DFT results

2H-gallium arsenide | HSE03 | calculated band gap 0.9 eV; vs lab value: GaAs (phase not stated): band gap 1.43 eV (low-temperature grown)
Tl2As2SnS6 (P-3), -1.2% biaxial strain in the (0001) plane | r2SCAN | lattice parameter a 6.634 angstrom | c 7.377 angstrom | mass per unit volume 5.136 g/cm3 | average distance from each atom to its closest neighbor 2.445 angstrom | min. S–1NN distance 2.246 angstrom | distance from S to its farthest first-shell neighbor 2.246 angstrom; vs lab value: unstrained Tl2As2SnS6 (P-3): a = 6.68, c = 7.164 Å (diffraction); unstrained Tl2As2SnS6 (erniggliite, P-3): density 5.24 g/cm³ (X-ray density)
Cu3Au-type PtCu3 | EAM (force field) (remark: without LO-TO splitting) | maximum zone-center phonon frequency (no LO-TO splitting) 272 cm^-1
molybdenum diselenide, isolated sheet, with the lattice vectors of MoS2 | RPBE | ionization potential 5.1 eV
LiGa (Fd-3m, cubic) | LDA | atomic volume 14 Å^3/atom; vs lab value: volume 14.67 Å³/atom (diffraction)
ZrHf7Si8 (Pmmm), at 16 GPa | rSCAN | density of electronic states g(E) within roughly 0.4 eV on either side of the Fermi level 0.388 states/eV per atom
BaYAgCuO5 (P4mm, tetragonal) | PBE (remark: doubtful) | density of electronic states g(E) within roughly 0.2 eV on either side of the Fermi level 0.441 states/eV per atom
marcasite-type ruthenium diphosphide (Pnnm, orthorhombic) | HSE06@PBE | calculated band gap 1.0 eV; vs lab value: optical gap 0.8 eV (298 K)
TiCo2Ag (P4/mmm, tetragonal) | PBEsol | calculated band gap 0.0 eV
WVS2Se2 (P3m1) | PBE | density of electronic states g(E) within roughly 0.2 eV on either side of the Fermi level 0.213 states/eV per atom | DOS spin polarization near E_F -51.38 % | largest on-site spin moment 0.884 μ_B
FeAu2Ni (P4/mmm, tetragonal) | vdW-DF-C09 (remark: not the ground state) | magnetization M 0.9 μB/atom
ordered In1.5Al0.5SbBi (Cm, monoclinic) | PET-OMat-S (machine-learned potential) | bulk elastic modulus 35 GPa
YAu4In (F-43m) | revPBE (remark: doubtful) | density of electronic states g(E) within roughly 0.2 eV on either side of the Fermi level 0.123 states/eV per atom
ordered HfS0.5SeTe0.5 (P3m1, trigonal), (0001)-plane biaxial strain: +1.2% | PBE+D3(BJ) | density of electronic states g(E) within roughly 0.2 eV on either side of the Fermi level 0.176 states/eV per atom | elastic strain energy 2.301 meV/atom | mean in-plane normal stress in the tension-positive convention 1.280 GPa
HfTi2TaSi4 (Pmmm, orthorhombic), at 4 gigapascals | r2SCAN | distance from Si to its farthest first-shell neighbor 2.966 angstrom | relative volume variation -2.775 %
ordered In0.5Ga0.5N (P-4m2, tetragonal), uniaxial strain ε = +1.5% along [001] | GW (G₀W₀@PBE) | calculated lowest direct band-gap energy E_dir 0.841 eV; vs lab value: In0.5Ga0.5N (alloy, wurtzite, P63mc): band gap 1.75 eV (film, 295 K, optical absorption)